Simulation summary

HSE06 predicts that λ-LaBO3 has a calculated least direct gap of 6.70 eV, a calculated band gap with spin-orbit coupling of 6.67 eV, a density of 5.31 g/cm³ and an energy above competing phases of -62 meV/atom. As measured, LaBO3 (high-temperature monoclinic, P21/m) has a density of 5.12 g/cm³ (X-ray density). HSE06 predicts that wurtzite-derived BeCN2 has a calculated least direct gap of 7.17 eV. HSE06 gives TlSbS2 (C2/c) a calculated least direct gap of 1.82 eV and a calculated band gap with spin-orbit coupling of 1.41 eV. Experimentally, TlSbS2 (P-1) has a smallest direct gap of 1.69 eV (300 K, reflectivity) and a band gap of 1.42 eV (thermal gap, conductivity vs temperature). HSE06 gives TeSe4 (Cc) a calculated least direct gap of 1.33 eV. In the lab, Te0.2Se0.8 (alloy, P3121) shows a band gap of 1.53 eV (film, transmittance and reflectance).